Measurements on unstrained ZrO2 (P21/c) find a band gap of 5.3 eV. We ran vdW-DF-cx on monoclinic ZrO2 (P21/c) (-3% biaxial strain in the (001) plane) and found that its calculated band gap is 3.84 eV.

We ran r²SCAN on tetragonal Ge3C (#115) and found that its stiffness matrix element C33 is 200.1 GPa, its stiffness matrix element C44 is 95.27 GPa, its Poisson's ratio ν_H in the Hill approximation is 0.208, its theoretical Vickers hardness (H_v, empirical model) is 11.62 GPa, its longitudinal acoustic velocity (polycrystalline average) is 6.098 km/s and its speed of sound (shear waves, polycrystal) is 3.701 km/s.

We ran GGA-PBE on rocksalt hafnium(IV) carbide (-3% axial strain along [001] at fixed cross-section) and found that its N(E) within ~0.2 eV of E_F is 0.138 states/eV per atom, its strain energy is 20.95 meV/atom and its stress along the uniaxial loading direction (positive for tension) is -18.11 GPa.

We ran PBEsol+SOC on antifluorite dipotassium selenide and found that its average electron effective mass is 0.32 m₀.

When Ag2CO3 (P63/mmc) (on the lattice of Na2CO3) is calculated with mBJ, the average electron effective mass is 0.56 m₀.

We ran GGA-PBE on a 2D slab of gallium monoselenide (in-plane uniaxial ε = +3%, ⊥ shortest lattice translation) and found that its wavenumber of the lowest-lying optical phonon at the Brillouin zone centre (negative if imaginary) is 53.42 cm-1.

We ran SevenNet-l3i5+D3(BJ) (machine-learned potential) on InY2AlN4 (P-4m2) (+0.5% uniaxial strain along [100]) and found that its strain energy is 0.090 meV/atom and its stress along the uniaxial loading direction (positive for tension) is 0.371 GPa.

We ran GGA-PBE on Sc2In2AlN5 (I4mm) (+0.8% uniaxial strain along [001]) and found that its cell volume per atom is 11.7 Å³/atom.

Experimentally, LiNbO3 (R3c) has a smallest direct gap of 4.12 eV (optical absorption). We ran AM05 on paraelectric lithium metaniobate (#167) and found that its calculated direct gap E_g,dir is 2.646 eV.

When rhombohedral TiHfCN (#166) is calculated with GGA-PBE, the N(E) within ~0.2 eV of E_F is 0.311 states/eV per atom.

In the lab, SiC (3C, F-43m) shows a Debye temperature of 1200 K. In the lab, SiC (phase not stated) shows a longitudinal speed of sound of 12.18 km/s (ceramic, SiC-B grade, density 3.23 g/cm3) and a transverse speed of sound of 7485 m/s (ceramic). In the lab, SiC (α, P63mc) shows a Poisson's ratio of 0.16 (ceramic, 1% voids, 3.177 g/cm3). When trigonal carborundum (#156) is calculated with GGA-PBEsol, the stiffness matrix element C33 is 536.2 GPa, the stiffness matrix element C44 is 120.0 GPa, the Poisson's ratio ν_H in the Hill approximation is 0.184, the longitudinal acoustic velocity (polycrystalline average) is 11.78 km/s, the speed of sound (shear waves, polycrystal) is 7.329 km/s and the θ_D^el is 1093 K.

We ran mBJ on monoclinic YScTa2O8 (#3) (+0.8% uniaxial deformation along [010]) and found that its calculated direct gap E_g,dir is 5.349 eV.

We ran LAK on Fe4ZnB4Si (Cmmm) (no spin) (remark: doubtful: it includes the strain energy of another functional's geometry) and found that its E − E_FM (reference started ferromagnetic) is 482.6 meV per Fe atom.

We ran r²SCAN on orthorhombic Zr3GeO8 (#47) (+1% uniaxial deformation along [010]) and found that its average electron effective mass is 0.38 m₀.

We ran PBE+D3(BJ) on orthorhombic GaB5N5P (#38) and found that its average electron effective mass is 0.48 m₀.

When CsGeI3 (R3m) (-0.5% biaxial strain in the (11-20) plane) is calculated with MACE-MPA-0 (machine-learned potential), the strain energy is 0.149 meV/atom and the mean in-plane normal stress in the tension-positive convention is -0.103 GPa.

We ran r²SCAN on monoclinic Ta3NbN4O4 (#8) ((100) biaxial strain, ε = -2%) (remark: doubtful) and found that its harmonic average of the effective mass of holes over crystal directions is 1.151 m₀ and its strain energy is 12.22 meV/atom.

We ran PBE+U on tetragonal Li2La2Mn3O10 (#139) and found that its a-axis lattice constant is 3.820 Å and its c-axis length is 26.02 Å.

Measurements on unstrained CaTiO3 (I4/mcm) find a volume of 11.76 Å³/atom (298 K, diffraction). We ran rigid-ion Morse (force field) on tetragonal calcium titanium trioxide perovskite (+0.75% uniaxial deformation along [100]) and found that its cell volume per atom is 11.3 Å³/atom.

We ran GGA-PBE on SiGe (P63mc) (on the lattice of SiSn) and found that its bulk modulus B_0 is 17 GPa.

We ran GGA-PBE on tetragonal Hf3SnO8 (#121) and found that its cell volume per atom is 11.4 Å³/atom.

Experiment gives NaNO3 (R-3c) at ambient pressure a volume of 12.48 Å³/atom (293 K, diffraction). When nitratine (NaNO3) (R-3c) (at 3 GPa) is calculated with PET-MAD-S 1.6 (machine-learned potential), the cell volume per atom is 11.2 Å³/atom.

We ran MACE-MPA-0+D3(BJ) (machine-learned potential) on Sr3ZrTi2O9 (P-3m1) and found that its wavenumber of the lowest-lying optical phonon at the Brillouin zone centre (negative if imaginary) is -60.58 cm-1.

When VPtSe2Te2 (P3m1) is calculated with rev-vdW-DF2, the net spin moment is 0.23 μB per atom.

We ran HSE03 on trigonal Cu2InAlO4 (#164) and found that its calculated direct gap E_g,dir is 3.064 eV.

When trigonal NiPt (#156) (non-spin-polarized) is calculated with revPBE, the relative energy E_rel (FM-initialized state taken as zero) is 69.42 meV per Ni atom.

When trigonal Ru3PtRh2 (#156) ((0001) biaxial strain, ε = -3%) is calculated with GGA-PBE (remark: doubtful: it includes the strain energy of another functional's geometry), the strain energy is 108.9 meV/atom.

We ran DFT-LDA on rhombohedral PbZnSeTe (#160) and found that its wavenumber of the lowest-lying optical phonon at the Brillouin zone centre (negative if imaginary) is 22.21 cm-1.

When orthorhombic TaW3 (#65) is calculated with LAK, the N(E) within ~0.2 eV of E_F is 0.368 states/eV per atom and the average band velocity magnitude at E_F is 6.958 10⁵ m/s.

When orthorhombic Ba3Al2Si2 (#71) ((010) biaxial strain, ε = +3%) is calculated with GGA-PBEsol, the largest Si–ligand distance in the first coordination shell is 2.577 Å and the out-of-plane strain normal to (010) is -1.751 %.

We ran GGA-PBE on rhombohedral CoNiSi2P2 (#160) and found that its ρ_calc is 4.879 g/cc, its mean nearest-neighbour (NN) spacing is 2.324 Å, its a-axis lattice constant is 3.935 Å, its c-axis length is 17.95 Å and its mean distance d_avg of the 10 nearest atoms from the P site is 2.577 Å.

We ran LAK on rhombohedral silver metaantimonate (#148) (lattice fixed to that of NaSbO3) (remark: doubtful) and found that its harmonic average of the effective mass of holes over crystal directions is 2.360 m₀.